- ZrSnHf2Si4O16 [Immm, no. 71], neutral V_{Si} (site 2 of 2), 24-atom simulation cell: HSE06+D3(BJ)-ATM calculated widest gap in the density of states around E_F 2.953 eV, calculated energy separation between the highest filled and lowest empty states 0.673 eV, total magnetization of the cell 4 μB, highest spin magnetic moment among all atomic sites 1.026 μB
- marcasite-type RuAs2 [Pnnm, no. 58], Rh_{Ru}, 1/8 substitution: AM05+U calculated widest gap in the density of states around E_F 0.271 eV, calculated energy separation between the highest filled and lowest empty states 0.000 eV; vs experiment: undoped RuAs2 (Pnnm): optical gap = 0.8 eV (powder, 295 K, approximate, diffuse reflectance)
- Sc2InGaO6 [Cm, no. 8]: HSEsol calculated widest gap in the density of states around E_F 4.532 eV, calculated energy separation between the highest filled and lowest empty states 4.532 eV
- Cs4CdAsP [R3m, no. 160], Bi_{Cd}, 1/4 substitution: HSEsol calculated widest gap in the density of states around E_F 0.870 eV, calculated energy separation between the highest filled and lowest empty states 0.870 eV, total magnetization of the cell 1 μB, highest spin magnetic moment among all atomic sites 0.119 μB
- ordered MoSe1.5Te0.5 [P3m1, no. 156]: PBE+D3(BJ) calculated widest gap in the density of states around E_F 0.574 eV, calculated energy separation between the highest filled and lowest empty states 0.574 eV; vs experiment: MoSe1.5Te0.5 (alloy, P63/mmc): optical gap = 1.42 eV (1 layer, photoluminescence peak)
- ordered Ga0.5Al0.5As [P1, no. 1], neutral V_{Al} (site 3 of 3), 24-atom simulation cell: DFT (PBE) calculated widest gap in the density of states around E_F 0.399 eV, calculated energy separation between the highest filled and lowest empty states 0.000 eV
- GeSi3O8 [C2/m], F substituting for O (site 1 of 3), 12.5% F: r2SCAN meta-GGA calculated widest gap in the density of states around E_F 2.644 eV, calculated energy separation between the highest filled and lowest empty states 0.000 eV
- LiF2H [R-3m, no. 166], with -2% equibiaxial strain parallel to (0001) in the ordered crystal's frame: PBE0@PBE calculated widest gap in the density of states around E_F 11.27 eV, calculated energy separation between the highest filled and lowest empty states 11.27 eV